First-principles data

With MACE-MPA-0 (machine-learned potential), we obtain for LiNbO3-type ZnTiO3 (space group R3c) (-1.5% biaxial strain in the (0001) plane) a volume of 10.5 Å³ per atom.
With PBEsol, we obtain for YNiCdSi2 (space group I-4m2) a volume of 16.8 Å³ per atom.
Calculations on PrAgGa2Al (space group I-4m2) with r²SCAN yield a volume of 20.1 Å³ per atom.
With PBEsol, we obtain for CsLiTe (space group Pnma) a volume of 38.0 Å³ per atom.
With LDA, we obtain for CuAl4InO8 (space group R3m) a volume of 9.7 Å³ per atom.
With PBEsol, we obtain for CoNiVSi3 (space group I212121) a volume of 12.9 Å³ per atom.
Calculations on InTlBi2 (space group I-42d) with r2SCAN+SOC yield a volume of 40.4 Å³ per atom.
With r²SCAN, we obtain for LaAgW2O8 (space group I-4) a volume of 14.0 Å³ per atom.
With LDA, we obtain for ZrNb2C2 (space group Immm) a volume of 13.6 Å³ per atom.
Calculations on Sr2Ca2As2S (space group I4/mmm) with LDA yield a volume of 28.3 Å³ per atom.
Calculations on tetragonal YSi2 with rMS-RPBEl yield a volume of 19.3 Å³ per atom. Measurements on YSi2 (P6/mmm) find a volume of 17.71 Å³/atom (diffraction).
With rev-vdW-DF2, we obtain for VMo2W3 (space group P4/mmm) a volume of 15.4 Å³ per atom.
With r²SCAN, we obtain for B4PAsSb2 (space group Pmm2) a volume of 15.3 Å³ per atom.
With HSE12s, we obtain for PtRh3 (space group Pmm2) a volume of 14.0 Å³ per atom.
Calculations on SrGeAs2O8 (space group C2/m) with PBEsol yield a volume of 13.1 Å³ per atom.
Calculations on Te (space group R-3) (at 1 GPa) with LDA yield a volume of 31.1 Å³ per atom. In the lab, Te (P3221) at ambient pressure shows a volume of 33.77 Å³/atom (diffraction).